First-principles data

In2NAs (R3m, No. 160)
functional: DFT-r2SCAN
remark: doubtful
average Fermi velocity: 4.025 10⁵ m/s

PtTe2 (P-3m1, No. 164)
functional: DFT-PBE
remark: doubtful
average Fermi velocity: 5.348 10⁵ m/s

InAlNSb (P3m1)
functional: DFT-PBEsol
remark: doubtful
average Fermi velocity: 3.997 10⁵ m/s

hcp Re (P63/mmc)
functional: rVV10
remark: doubtful
average Fermi velocity: 4.905 10⁵ m/s

TiCo2Mn (Fm-3m)
functional: revPBE
average Fermi velocity: 3.137 10⁵ m/s
largest single-site spin moment (m_max): 3.031 Bohr magnetons

PbMg (Pmma, No. 51)
functional: DFT-PBE
average Fermi velocity: 11.00 10⁵ m/s

Ru3Ag (P4/mmm)
functional: DFT-PBE
remark: doubtful
average Fermi velocity: 3.722 10⁵ m/s

L12 Pd3Au (Pm-3m)
functional: DFT-PBE
remark: doubtful
average Fermi velocity: 2.577 10⁵ m/s

Cu3Ni (R-3m, No. 166)
functional: DFT-r2SCAN
average Fermi velocity: 5.749 10⁵ m/s

AuCu3-type YIn3 (Pm-3m)
functional: r2SCAN+rVV10
remark: doubtful
average Fermi velocity: 6.801 10⁵ m/s

CuSnO2 (P4mm, No. 99)
functional: rVV10
average Fermi velocity: 3.729 10⁵ m/s

L11 CuNi
functional: revPBE
average Fermi velocity: 3.574 10⁵ m/s

NiCoFe2 (P4/mmm, No. 123)
functional: DFT (LDA)
remark: doubtful
average Fermi velocity: 2.276 10⁵ m/s

HfN (P63/mmc)
functional: rVV10
remark: doubtful
average Fermi velocity: 4.916 10⁵ m/s

Ti2Hf (P-6m2, No. 187)
functional: PBE+rVV10L
remark: doubtful
average Fermi velocity: 2.400 10⁵ m/s

MoTiN2 (P-3m1, No. 164)
functional: DFT-PBE
average Fermi velocity: 3.685 10⁵ m/s

AgTi (P4/nmm, No. 129)
functional: optB86b-vdW
remark: doubtful
average Fermi velocity: 3.785 10⁵ m/s

GaInNAs (R3m, No. 160)
functional: DFT (LDA)
remark: doubtful
average Fermi velocity: 3.783 10⁵ m/s

AgAl (R-3m)
functional: optB88-vdW
remark: doubtful
average Fermi velocity: 9.715 10⁵ m/s

Co2FeSi (Fm-3m)
functional: DFT-PBE
average Fermi velocity: 2.783 10⁵ m/s
largest single-site spin moment (m_max): 2.712 Bohr magnetons
lab value: ordered moment = 2.6 μB (L2_1 full Heusler, for Fe, 300 K, XMCD at L2)

L10 AuPd
functional: DFT-PBEsol
average Fermi velocity: 4.972 10⁵ m/s

ordered W0.75Mo0.25 (Cmmm, No. 65)
functional: DFT-PBEsol
remark: doubtful
average Fermi velocity: 7.444 10⁵ m/s

ZnTi2Si (Pmmm, No. 47)
functional: DFT-PBEsol
remark: doubtful
average Fermi velocity: 3.007 10⁵ m/s

hcp Rh (P63/mmc, No. 194)
functional: optB88-vdW
remark: doubtful
average Fermi velocity: 3.859 10⁵ m/s